DFT results

Al6InP7 (R3m, #160), ε_[11-20] = +2%, uniaxial / r²SCAN / hole mass (harmonic mean over directions) 0.417 m_e / energy relative to the unstrained cell 3.308 meV/atom / uniaxial stress, positive in tension 2.490 GPa
GaI4In2K (P2/m, #10) / GGA-PBEsol (remark: doubtful) / hole mass (harmonic mean over directions) 0.234 m_e
F6MgZn2 (P-31m, #162) / mTASK / hole mass (harmonic mean over directions) 2.549 m_e
LiLu2NbO6 (P2_1/c, #14), ε_biax = +1.6% in the (010) plane / r²SCAN (remark: doubtful) / hole mass (harmonic mean over directions) 2.439 m_e
C10H14MgN4O8 (P-1), at 3 GPa / OFR2 (remark: doubtful) / hole mass (harmonic mean over directions) 8.214 m_e
C28H16N2 (C2/c, #15) / rVV10 (remark: doubtful: the cell isn't fully relaxed) / hole mass (harmonic mean over directions) 4.033 m_e
ordered Ga0.875Al0.125Te0.375Se0.625 (P3m1, #156) / r²SCAN / hole mass (harmonic mean over directions) 0.321 m_e
Ag2CaSe2 (P-3m1, #164) / GGA-PBEsol / hole mass (harmonic mean over directions) 0.195 m_e
HgNa2S3SeSi (Cm, #8) / LDA (remark: doubtful) / hole mass (harmonic mean over directions) 1.066 m_e
C18H4F4N4Te4 (P-1) / r2SCAN+D3(BJ) / hole mass (harmonic mean over directions) 2.019 m_e
wurtzite ZnS (P63mc) / GGA-PBEsol / hole mass (harmonic mean over directions) 0.439 m_e [experimental value: hole mass = 1.4 m_e (along c, top)]
ordered Al0.5Ga0.5NbO4 (Cm, #8), under uniaxial strain of +1% in the [001] direction, other dimensions fixed / r²SCAN (remark: doubtful) / hole mass (harmonic mean over directions) 2.606 m_e
C20H14N4 (P-1, #2), pressure: 1.5 GPa / SCC-DFTB+LJ (tight binding) (remark: doubtful) / hole mass (harmonic mean over directions) 7.183 m_e
AgAl2CuS4 (I-42m, #121), ε_biax = +1.5% in the (001) plane / r²SCAN / hole mass (harmonic mean over directions) 0.705 m_e / energy relative to the unstrained cell 2.446 meV/atom / mean in-plane stress, positive in tension 1.355 GPa
LiIn2S3I (Cm) / r²SCAN (remark: doubtful) / hole mass (harmonic mean over directions) 0.980 m_e
PbS4Sr3 (P4/mmm, #123) / mBEEF / hole mass (harmonic mean over directions) 0.268 m_e
Cl6Mg2Pb (P-31m, #162) / HSE (remark: doubtful) / hole mass (harmonic mean over directions) 1.010 m_e
β-PbO (Pbcm), +3.6% biaxial strain in the (100) plane, other dimensions held / rev-vdW-DF2 (remark: doubtful) / hole mass (harmonic mean over directions) 2.420 m_e
ordered Ba0.5Sr0.5Bi2O6 (C2/m, #12), ε_biax = +0.8% in the (001) plane / GGA-PBEsol (remark: doubtful) / hole mass (harmonic mean over directions) 3.941 m_e
C6H10S2 (P21/c), -1.5% biaxial strain in the (001) plane / rVV10 / hole mass (harmonic mean over directions) 1.200 m_e / energy relative to the unstrained cell 0.331 meV/atom / mean in-plane stress, positive in tension -0.313 GPa
HgHfN2 (P3m1) / vdW-DF-C09 / hole mass (harmonic mean over directions) 0.235 m_e
cadmium metagermanate (R-3c, #167), pressure: 10 GPa / LDA / hole mass (harmonic mean over directions) 1.853 m_e
As2CuK5 (R-3m, #166) / r²SCAN (remark: doubtful) / hole mass (harmonic mean over directions) 1.451 m_e
HfO3 (Cmcm) / r²SCAN (remark: doubtful) / hole mass (harmonic mean over directions) 3.353 m_e
Sc2Se2Te (Immm, #71) / GGA-PBEsol / hole mass (harmonic mean over directions) 0.212 m_e / shear modulus (Hill average) 30.00 GPa / Young's modulus (Hill average) 73.73 GPa / Poisson's ratio (Hill average) 0.229 / longitudinal speed of sound in a polycrystal 4.202 km/s
ordered Ta1.5Nb0.5O3 (P-1, #2), ε_[100] = +1.2%, uniaxial / r²SCAN / hole mass (harmonic mean over directions) 1.477 m_e / energy relative to the unstrained cell 1.394 meV/atom / uniaxial stress, positive in tension 2.922 GPa
magnesium metasilicate (P2_1/c, #14), ε_biax = +2% in the (100) plane / EV93 / hole mass (harmonic mean over directions) 6.264 m_e
B3Ga2N5 (Cm, #8) / r²SCAN (remark: doubtful) / hole mass (harmonic mean over directions) 0.632 m_e
N2OTi2 (P-3m1, #164) / LDA (remark: doubtful: the gap is so narrow that the bands may be inverted) / hole mass (harmonic mean over directions) 0.237 m_e
CdPbSe2 (P6_3mc, #186) / GGA-PBEsol / hole mass (harmonic mean over directions) 0.969 m_e
CCuNO (Cm, #8), ε_[010] = +1.2%, uniaxial / GGA-PBEsol (remark: doubtful) / hole mass (harmonic mean over directions) 2.715 m_e
Zn3InAlS6 (R3), on the lattice of Zn3InAlSe6 / r²SCAN / hole mass (harmonic mean over directions) 0.994 m_e